| crystal | space group | system | method | total magnetic moment per atom [Bohr magnetons per atom] | expt. |
|---|---|---|---|---|---|
| La₃O₆Ti | P-62m | - | r2SCAN | 0.08 | - |
| LaMnSi₂ | Cmcm | - | PBEsol | 0.46 | net moment 0.45 μB/atom (extrapolated to infinite field, at 4.2 K, by magnetic measurements, on a polycrystal) |
| W2MoCrN4 | Cm | (010) surface, 4.2 Å film | r2SCAN | 0.23 | - |
| Co₂Fe₃NiSn₆ | Cmmm | - | LDA | 0.42 | - |